Relaxed structures from a DFT study of Sr on Zn's site in ZnTe (F-43m)

They can include metastable forms and reference structures, such as a clean host or a free molecule. Learned potentials proposed many of the starting structures, and made any amorphous part.

A periodic cell (SrTe27Zn26, charge +2), relaxed in DD-RSH-CAM:
54
Lattice="9.1221 0 -9.1221 0 9.1221 -9.1221 9.1221 9.1221 0" pbc="T T T"
Te 10.478 10.343 -16.888
Te 13.565 13.47 -16.734
Te 15.948 16.542 -15.955
Zn 9.121 11.985 -15.359
Zn 12.121 9.159 -15.246
Zn 8.989 6.103 -14.906
Te 10.63 13.471 -13.803
Te 13.682 10.557 -13.684
Te 13.68 16.523 -13.687
Te 10.618 7.667 -13.63
Te 16.733 13.48 -13.569
Te 7.625 10.82 -13.501
Zn 12.186 12.106 -12.186
Zn 6.177 5.937 -12.067
Zn 12.11 6.119 -12.112
Zn 9.106 9.146 -12.087
Zn 15.242 9.157 -12.123
Te 11.409 16.542 -11.42
Te 10.636 4.506 -10.634
Te 7.612 7.565 -10.63
Te 13.63 7.66 -10.618
Te 10.604 10.719 -10.604
Te 4.746 10.824 -10.611
Te 13.796 13.479 -10.635
Te 16.878 10.358 -10.488
Te 7.71 14.057 -10.533
Zn 3.34 6.105 -9.256
Zn 9.126 6.027 -9.118
Zn 6.161 9.148 -9.133
Zn 12.094 9.147 -9.105
Zn 2.882 11.988 -9.12
Zn 15.359 12.001 -9.124
Zn 9.127 12.293 -9.117
Sr 9.11 16.883 -9.134
Zn 14.904 6.088 -8.992
Te 10.53 14.074 -7.715
Te 7.612 4.506 -7.607
Te 10.636 7.567 -7.61
Te 4.617 7.665 -7.624
Te 7.645 10.719 -7.635
Te 13.499 10.831 -7.633
Zn 2.959 3.396 -6.164
Zn 12.067 5.929 -6.177
Zn 6.136 6.119 -6.131
Zn 9.145 9.146 -6.148
Zn 6.06 12.105 -6.056
Zn 5.9 0.601 -5.908
Te 10.619 10.827 -4.742
Te 4.559 4.715 -4.563
Te 7.629 7.662 -4.612
Zn 9.251 6.086 -3.339
Zn 3.221 0.601 -3.214
Zn 6.158 3.388 -2.963
Zn 9.122 11.998 -2.888
